Computed values

Task: estimate the r²SCAN result for rock-salt NaF.
Answer: mean atomic volume 12.1 A^3/atom
In the lab, NaF (Fm-3m) shows a volume of 12.44 Å³/atom (303 K, diffraction).

Q: What does PBEsol give for MgNbB$_4$ (No. 191)?
A: The mean atomic volume is 9.3 A^3/atom.

Q: What does r²SCAN give for SrBe$_3$O$_4$ (No. 190)?
A: The mean atomic volume is 10.2 A^3/atom.
Experimentally, SrBe3O4 (P-62c) has a volume of 10.21 Å³/atom (diffraction).

Task: estimate the MS2 result for Sn$_2$OIF (No. 66).
Answer: mean atomic volume 22.2 A^3/atom

Q: What does r²SCAN0 give for HgSiO$_3$ (No. 82)?
A: The mean atomic volume is 19.5 A^3/atom.

Q: What does r²SCAN+rVV10 give for Ge$_3$SiTe$_6$ (No. 146)?
A: The mean atomic volume is 33.5 A^3/atom.

Q: What does PBE0 give for Ra$_6$LuAc(BO$_3$)$_6$ (No. 148)?
A: The mean atomic volume is 15.7 A^3/atom.

Q: What does r²SCAN+rVV10 give for NaHg (No. 221)?
A: The mean atomic volume is 24.0 A^3/atom.
Experiment gives NaHg (Cmcm) a volume of 25.26 Å³/atom (diffraction).

Task: estimate the r²SCAN result for CaPd3B (Pm-3m).
Answer: mean atomic volume 15.6 A^3/atom

Q: What does r²SCAN give for Hf$_2$Al$_4$C$_5$ (No. 166)?
A: The mean atomic volume is 11.8 A^3/atom.

Q: What does r²SCAN give for Li$_2$Ba$_3$Te$_2$F$_4$ (No. 139)?
A: The mean atomic volume is 23.4 A^3/atom.

Task: estimate the r²SCAN+U result for BeO (No. 225).
Answer: mean atomic volume 5.9 A^3/atom
Experimentally, BeO (P63mc) has a volume of 6.90 Å³/atom (diffraction).